Calculated properties

InIrFeHf (space group F-43m), +2.4% biaxial strain in the (110) plane, other dimensions held | PET-MAD-S 1.6 (machine-learned potential) | E<sub>strained</sub> − E<sub>unstrained</sub>: 23.92 meV per atom | mean in-plane stress (negative in compression): 9.516 GPa
ordered YGa<sub>1.5</sub>Al<sub>1.5</sub> (space group Pmmm) | DFT (PBEsol) | lowest zone-centre optic mode frequency (negative when imaginary): 91.52 cm-1 | electron-phonon mass enhancement parameter λ: 0.421 | electron mean free path λ (300 K): 9.765 nm
ordered PbS<sub>0.25</sub>Se<sub>0.25</sub>Te<sub>0.5</sub> (space group R3m) | HSE03 | average volume per atom: 31.2 A^3/atom
AgCu<sub>5</sub>Pt<sub>2</sub>La<sub>4</sub> (space group Fmm2) | HSE06 hybrid DFT | ΔE<sub>f</sub>: -0.53 eV atom⁻¹
Zn<sub>2</sub>MgS<sub>3</sub> (space group P3m1), -0.5% biaxial strain in the (0001) plane | optPBE-vdW | average volume per atom: 21.2 A^3/atom
InAu<sub>2</sub>Pd (space group F-43m) | r2SCAN meta-GGA | mass density: 14.57 g cm⁻³ | mean nearest-neighbour distance: 2.834 angstrom | cell parameter a: 6.545 angstrom | shortest Au nearest-neighbor distance: 2.834 angstrom
LuSbO<sub>4</sub> (space group P2/c) | r2SCAN meta-GGA | average volume per atom: 12.5 A^3/atom
Pt<sub>2</sub>Te<sub>2</sub>ClF<sub>3</sub> (space group P1) | rVV10 | ΔE<sub>f</sub>: -1.08 eV atom⁻¹
CdFeRhSc (space group F-43m) | DFT (PBEsol) | incompressibility: 130 GPa
Ba2AuP (space group Fm-3m) | r2SCAN meta-GGA | conduction-band effective mass: 0.17 m₀
ordered Mg<sub>0.5</sub>Zn<sub>0.5</sub>SnSe<sub>2</sub> (space group P-42m) | HSE06 hybrid DFT | conduction-band effective mass: 0.29 m₀
Al<sub>2</sub>Ga<sub>3</sub>ScN<sub>6</sub> (space group P-4m2) | PET-OMAD-S (machine-learned potential) | elastic constant C<sub>44</sub>: 86.80 GPa | Poisson's ratio ν<sub>H</sub> in the Hill approximation: 0.307 | aggregate compressional wave velocity V<sub>P</sub>: 7.743 km s⁻¹ | transverse elastic wave velocity in the polycrystal: 4.087 km s⁻¹ | Debye temperature from elastic constants: 602.4 K
tetragonal NbMoY₂Si₂ (space group #115) | r2SCAN meta-GGA | mass density: 5.817 g cm⁻³ | mean nearest-neighbour distance: 2.762 angstrom | cell parameter a: 3.941 angstrom | unit-cell edge length c: 7.773 angstrom | average distance from the Mo site to its 8 nearest neighbors: 2.728 angstrom
W<sub>2</sub>ZrB<sub>2</sub> (space group I4/mmm) | DFT (PBEsol) | lowest zone-centre optic mode frequency (negative when imaginary): 144.4 cm-1
ordered SrMgSi<sub>0.5</sub>Ge<sub>0.5</sub> (space group P4mm), -1.5% uniaxial strain along [110] | PET-OMAD-S (machine-learned potential) | E<sub>strained</sub> − E<sub>unstrained</sub>: 1.377 meV per atom | uniaxial stress σ (positive in tension): -1.197 GPa
Cd<sub>3</sub>Zr<sub>2</sub> (space group P4/nmm) | DFT (PBEsol) | average volume per atom: 20.7 A^3/atom
ordered Zn<sub>0.4</sub>Hg<sub>0.6</sub>Te (space group I-4m2) | SCAN | theoretical band-gap energy: 0.00 eV
Cu<sub>2</sub>InYTe<sub>4</sub> (space group P2/m) | HSE06 hybrid DFT | conduction-band effective mass: 0.15 m₀
Bi<sub>2</sub>Ba<sub>2</sub>O<sub>2</sub>Te<sub>2</sub>S (space group C2/m) | MS0 (remark: doubtful: it includes the strain energy of another functional's geometry) | ΔE<sub>f</sub>: -1.54 eV atom⁻¹
FeCu2Ga4 (space group I4/mmm) | PET-OMat-S (machine-learned potential) | VRH shear modulus G: 43.60 GPa | E<sub>Hill</sub>: 115.0 GPa | elastic constant C<sub>11</sub>: 182.2 GPa | elastic constant C<sub>12</sub>: 35.66 GPa | elastic constant C<sub>13</sub>: 91.14 GPa | elastic constant C<sub>33</sub>: 159.1 GPa
CuAuCaSi<sub>2</sub> (space group I-4m2) | MACE-MPA-0 (machine-learned potential) | incompressibility: 92 GPa
ordered Mg<sub>0.25</sub>Zn<sub>0.75</sub>S (space group P-43m), -4.5% biaxial strain in the (001) plane, other dimensions held | evGW0@PBEsol | theoretical band-gap energy: 4.11 eV; vs experiment: Mg0.25Zn0.75S (alloy, P63mc): band gap 3.95 eV (film, 300 K, optical transmission)
ZnPb<sub>3</sub>SeTe<sub>3</sub> (space group Cm) | DFT (PBEsol) | Debye temperature from elastic constants: 140.8 K
GaMo<sub>3</sub>C<sub>2</sub> (space group P6<sub>3</sub>/mmc) | DFT (PBEsol) | average DOS within approximately ±0.4 eV of the Fermi level: 0.658 states/eV per atom | VRH shear modulus G: 115.1 GPa | E<sub>Hill</sub>: 297.4 GPa | elastic constant C<sub>11</sub>: 390.3 GPa | elastic constant C<sub>12</sub>: 170.7 GPa | elastic constant C<sub>13</sub>: 166.6 GPa
LaCaSbTe (space group R3m) | DFT-LDA | average volume per atom: 31.7 A^3/atom
YNiSe (space group Amm2) | HSE06 hybrid DFT | incompressibility: 113 GPa
ordered Ta<sub>1.5</sub>Nb<sub>0.5</sub>W<sub>3</sub>Ti (space group Immm) | DFT (PBEsol) | lowest zone-centre optic mode frequency (negative when imaginary): 112.4 cm-1
CdAlLa<sub>2</sub> (space group P4/mmm), on the lattice of La2InCd | r2SCAN meta-GGA | average DOS within approximately ±0.2 eV of the Fermi level: 0.702 states/eV per atom | ⟨v<sub>F</sub>⟩: 3.028 10⁵ m/s
NaRbTeBr<sub>6</sub> (space group P312) | r2SCAN meta-GGA | theoretical band-gap energy: 2.90 eV
ZnNiLa<sub>2</sub>Si<sub>2</sub> (space group Pmm2), on the lattice of Y2NiZnSi2 | HISS | average DOS within approximately ±0.2 eV of the Fermi level: 0.407 states/eV per atom
ordered Mg<sub>0.25</sub>Hg<sub>0.75</sub>Te (space group Amm2), on the lattice of CdHg3Te4 | PET-OMat-S (machine-learned potential) | lowest zone-centre optic mode frequency (negative when imaginary): 18.67 cm-1
Ir<sub>4</sub>YCa (space group F-43m) | WC | ΔE<sub>f</sub>: -0.63 eV atom⁻¹